Calculated properties

[r²SCAN] AgBSe2 [Cc]: distance to the next valence band = 0.33 eV
[r2SCAN+rVV10] SrCaSn2P2 [P4mm]: unscreened plasma energy of free electrons = 4.29 eV, least unscreened plasma energy over polarisations = 1.86 eV, lowest plasmon = 14.01 eV, sunlight absorbed by an opaque piece = 54 %, daylight through a 10 nm film = 42 %, width of hyperbolic range = 0.53 eV
[HSE] KGaPaCl6 [P-31c]: computed least direct gap = 3.47 eV
[r²SCAN] Sr3Pt3Zn [Cmcm]: permittivity at 633 nm (ε1) = -1.8, permittivity at 633 nm (ε2) = 11
[r²SCAN] AgSCN [C2/c]: electron mass (along b) = 0.68 m_e, electron mass (along c) = 1.8 m_e, electron mass (normal to the bc plane) = 3.8 m_e
[r²SCAN] Na3Ho3HfS8 [R-3m]: nearest neighbours (Hf–S) = 2.58 Å, nearest neighbours (Ho–S) = 2.71 Å, nearest neighbours (Na–S) = 2.89 Å
[r²SCAN] Y2ScAuN [P4/mmm]: wavelength (dip in reflectance) = 420 nm, reflectance (dip in reflectance) = 32 %
[r²SCAN] Sc2PdGa [Pmma]: plasma frequency = 3.96 eV, rms Fermi velocity = 4.77 ×10⁵ m/s, resistivity times mean free path = 15.8 ×10⁻¹⁶ Ω m², lowest plasma frequency = 2.32 eV, highest plasma frequency = 4.79 eV, resistivity times mean free path along best axis = 11.6 ×10⁻¹⁶ Ω m²
[r²SCAN] Mg2NiRh [Fm-3m]: plasma frequency = 5.59 eV, rms Fermi velocity = 6.17 ×10⁵ m/s, resistivity times mean free path = 11.0 ×10⁻¹⁶ Ω m²
[r²SCAN] Na3LiPu2S6 [C2/m]: energy of formation = -1.69 eV/atom
[r2SCAN+U] BaYbFe4O7 [P2_1]: electron density of states mass = 10 m_e, effective density of conduction states at 300 K = 8e+20 per cm³, distance to the next conduction band of its spin = 0.00 eV, distance to the conduction bottom of the other spin = 1.35 eV, hole mass = 22 m_e, hole density of states mass = 9.6 m_e
[r²SCAN] Nd5Ga3 [I4/mcm]: electrons per atom (filled shells, Nd 5d) = 2.1, band centre from the Fermi level (filled shells, Nd 5d) = -1.37 eV, electrons per atom (filled shells, Ga 4s) = 1.2, band centre from the Fermi level (filled shells, Ga 4s) = -6.00 eV, electrons per atom (filled shells, Ga 4p) = 2.3, band centre from the Fermi level (filled shells, Ga 4p) = -1.44 eV
[r2SCAN+rVV10] AgAlTeS [Cc]: field gradient Vzz (Te) = -20.4 ×10²¹ V/m², field gradient's asymmetry (Te) = 0.69, field gradient Vzz (S) = 4.33 ×10²¹ V/m², field gradient's asymmetry (S) = 0.86, quadrupole coupling size (S) = 7.26 MHz, highest NQR line (S) = 4.06 MHz
[HSE] C16H18O6 [P-1]: computed band gap = 3.07 eV
[r2SCAN+rVV10] ZnMnTe2 [P-4m2]: electron mass (in the ab plane) = 0.92 m_e, electron mass (along c) = 0.45 m_e
[HSE] LiSmO2 [P2_1/c] (remark: 4f levels left out): computed least direct gap = 5.53 eV
[r²SCAN] MgPtZn [Cmcm]: quadrupole coupling size (Zn) = 32.0 MHz, highest NQR line (Zn) = 9.48 MHz
[r2SCAN shifted to the HSE06 gap] RbHS2O7 [P21/c]: refractive index at long wavelengths = 1.53, electronic permittivity = 2.33, refractive index at 589 nm = 1.54, birefringence at long wavelengths = 0.030, birefringence at 589 nm = 0.031, Abbe number = 80
[r²SCAN] CuAl4 [I4/m]: permittivity at 633 nm (ε1) = -22, permittivity at 633 nm (ε2) = 24
[r2SCAN+rVV10] bismuth(III) sulfide (Bi2S3) [C2/m]: gap slope with pressure = -26.2 meV/GPa, computed gap slope with log volume = 1.38 eV, computed least direct gap slope with log volume = 0.61 eV, hydrostatic bulk modulus = 52.6 GPa; vs expt.: Bi2S3 (Pnma): bulk modulus 36.6 GPa (pressure-volume equation of state)
[r2SCAN+rVV10] CaLa2GaN [P4/mmm]: energy of formation = -0.95 eV/atom
[r²SCAN] Pd8Al2Ge [C2/m]: electrons per atom (filled shells, Ge 4p) = 2.7, band centre from the Fermi level (filled shells, Ge 4p) = -4.10 eV
[r2SCAN+U] Mg30NbVO32 [P4/mmm]: volume = 9.4 Å³/atom
[r2SCAN+rVV10] Rb2MnTiS4 [Fddd]: hole mass (along a) = 1.1 m_e, hole mass (along b) = 22 m_e, hole mass (along c) = 28 m_e
[r2SCAN+U] Cs3Rb3NiF8 [R-3m]: magnetisation = 0.065 T
[r²SCAN] manganese thiochromite (MnCr2S4) [C2/m]: bulk over shear modulus = 1.57, longitudinal sound speed = 5.80 km/s, transverse sound speed = 3.40 km/s, mean sound speed = 3.77 km/s, Debye temperature = 433 K, minimum lattice thermal conductivity = 1.0 W/(m K)
[r²SCAN] Sc2AuZn16 [R3m]: plasma frequency = 3.78 eV, rms Fermi velocity = 5.41 ×10⁵ m/s, resistivity times mean free path = 20.4 ×10⁻¹⁶ Ω m², lowest plasma frequency = 3.70 eV, highest plasma frequency = 3.81 eV, resistivity times mean free path along best axis = 19.4 ×10⁻¹⁶ Ω m²
[r2SCAN+rVV10] SeF [P1]: volume = 21.0 Å³/atom
[r²SCAN] MgCu3 [P6_3/mmc]: unscreened plasma energy of free electrons = 7.81 eV, least unscreened plasma energy over polarisations = 7.32 eV, lowest plasmon = 11.42 eV, plasmonic quality −ε1/ε2 at 633 nm = 2.6, sunlight absorbed by an opaque piece = 18 %, daylight through a 10 nm film = 39 %
[r²SCAN] AgInSnS4 [Imma]: electron mass (along b) = 0.17 m_e, electron mass (along c) = 0.20 m_e, electron mass (along a) = 0.22 m_e
[r²SCAN] Zr3Ti3NiAs2 [P-62m]: log moment slope with log volume = 12.9, hydrostatic bulk modulus = 140 GPa
[r²SCAN] CeTi2O6 [C2/c]: bulk modulus = 148 GPa